Calculated properties

With DFT-LDA, we obtain for cubic Cu3In (space group Pm-3m) an E_form of 0.06 eV/atom.
As measured, InSe (phase not stated) has a band gap of 1.2 eV (approximate). Calculations on monoclinic InSe (space group C2/m) with DD-r2SCANH+SOC yield a theoretical bandgap of 1.67 eV.
Calculations on trigonal Cd3Hg2ZnS6 (space group P3m1) with HSE06 hybrid DFT yield a theoretical bandgap of 1.28 eV.
Calculations on trigonal BaCaZn2Ga2 (space group P-3m1) with r2SCAN meta-GGA yield an atomic volume of 24.2 A^3/atom.
Experimentally, unstrained FeSi (cubic, P213) has a highest zone-centre phonon of 466 cm⁻¹ (single crystal, 20 K, infrared reflectivity with Kramers-Kronig analysis). With DFT (PBEsol), we obtain for cubic FeSi (space group Pm-3m) (+1% equibiaxial strain in (110)) (remark: without LO-TO splitting) a maximum zone-center phonon frequency (no LO-TO splitting) of 339 cm⁻¹.
Calculations on Sc2AuAl3 (space group Pmm2) with AM05 (remark: doubtful: it includes the strain energy of another functional's geometry) yield an E_form of -0.59 eV/atom.
Calculations on IrPd (space group P-6m2) with r2SCAN meta-GGA yield a density of states within about 0.2 eV of the Fermi energy of 1.685 states/eV per atom, a mean carrier speed at the Fermi energy of 3.007 10⁵ m/s, a Hill shear modulus of 77.97 GPa, a VRH-averaged elastic modulus E of 213.8 GPa, a C11 of 434.2 GPa and a C12 of 221.7 GPa.
With HSE06 hybrid DFT, we obtain for tetragonal TiTa2Mn3 (space group P4/mmm) (remark: doubtful: it includes the strain energy of another functional's geometry) an E_form of 0.41 eV/atom.
With LAK, we obtain for TiHg (space group Pmma) (on the lattice of TiAu) a density of states within about 0.2 eV of the Fermi energy of 1.002 states/eV per atom and a mean carrier speed at the Fermi energy of 2.480 10⁵ m/s.
With r2SCAN meta-GGA, we obtain for rhombohedral Ta2Fe3Mn (space group R-3m) a density of 12.04 g/cm3, an avg. NN distance r_NN of 2.556 Å, a cell length a of 4.825 Å, a c-axis lattice parameter of 12.00 Å and an average distance from the Fe site to its 6 nearest neighbors of 2.421 Å.
Calculations on rhombohedral Co2NiGe2 (space group R3m) (8 GPa) with AM05 yield an atomic volume of 11.2 A^3/atom.
Calculations on LiY4Zn2Al (space group R-3m) with DFT (PBEsol) yield a density of states within about 0.2 eV of the Fermi energy of 1.031 states/eV per atom, a Hill shear modulus of 31.51 GPa, a VRH-averaged elastic modulus E of 79.57 GPa, a C11 of 109.1 GPa, a C12 of 34.43 GPa and a C13 of 25.00 GPa.
Calculations on tetragonal CaRuO4 (space group I4_1/a) (-1% equibiaxial strain in (001)) with HSE06 hybrid DFT yield a total magnetic moment per atom of 0.00 μB per atom.
With r2SCAN meta-GGA, we obtain for rhombohedral Ba3SiS4O (space group R3m) a theoretical direct band gap of 3.315 eV.
Calculations on rhombohedral Ga5P3Sb2 (space group R3m) (+3% equibiaxial strain in (11-20)) with HISS yield an atomic volume of 24.3 A^3/atom.
Calculations on kesterite Cu2ZnSnSe4 (-3% [001] uniaxial strain) with DFT (PBEsol) yield a total energy per atom referenced to zero strain of 2.729 meV per atom and a uniaxial stress σ (positive in tension) of -1.250 GPa.
Calculations on VTiGe (space group P-62m) with DFT (PBEsol) yield a frequency of the lowest Γ-point optical mode (negative values denote imaginary frequencies) of -93.34 cm⁻¹.
With DFT (PBEsol), we obtain for cubic Y3SiC (space group Pm-3m) (at the lattice parameters of Sc3SiC) a frequency of the lowest Γ-point optical mode (negative values denote imaginary frequencies) of 137.4 cm⁻¹.
With r2SCAN+rVV10, we obtain for rhombohedral SnSb2Te4 (space group R-3m) (-2.4% equibiaxial strain in (0001)) a theoretical bandgap of 0.24 eV.
Calculations on cubic LaYHgZn (space group F-43m) with DFT (PBEsol) yield a frequency of the lowest Γ-point optical mode (negative values denote imaginary frequencies) of 72.77 cm⁻¹.
Calculations on tetragonal YHfAl (space group P4/nmm) with OFR2 yield an E_form of -0.27 eV/atom.
With r2SCAN meta-GGA, we obtain for monoclinic InAl2NAs2 (space group Cm) (8 GPa) an atomic volume of 17.9 A^3/atom.
With BEEF-vdW, we obtain for tetragonal Rb2BeO2 (space group I4/mmm) an atomic volume of 22.4 A^3/atom.
Calculations on rhombohedral NaNbN2 (space group R-3m) with DFT (PBEsol) yield a Hill shear modulus of 99.41 GPa, a VRH-averaged elastic modulus E of 241.2 GPa, a C11 of 413.3 GPa, a C12 of 82.98 GPa and a C13 of 39.48 GPa.
Calculations on orthorhombic In3NPAs (space group Imm2) with r2SCAN meta-GGA yield a compression modulus of 80 GPa.
Calculations on tetragonal AlBP2 (space group P-4m2) (+0.5% equibiaxial strain in (001)) with DFT (PBEsol) yield a theoretical bandgap of 0.58 eV.
Calculations on Ba3HfZrTiO9 (space group P3m1) with r2SCAN meta-GGA yield a theoretical direct band gap of 3.236 eV.
Calculations on rhombohedral CaHgCl2 (space group R-3m) (+1.12% shear, axes [0001] and [11-20]) with WC yield a theoretical bandgap of 3.17 eV.
With DFT-LDA, we obtain for Ca2CuO2F2 (space group I4/mmm) a density of states within about 0.2 eV of the Fermi energy of 0.106 states/eV per atom.
With rigid-ion Morse (force field), we obtain for Sn3SiO8 (space group P-4m2) (at 2.5 GPa) (remark: without LO-TO splitting) a maximum zone-center phonon frequency (no LO-TO splitting) of 860 cm⁻¹.
Calculations on tetragonal RbAgSe (space group P4/nmm) with AM05 yield an electron effective mass of 0.14 m₀.
With r2SCAN+SOC, we obtain for orthorhombic Hf2MoN (space group Immm) an E_form of -0.69 eV/atom.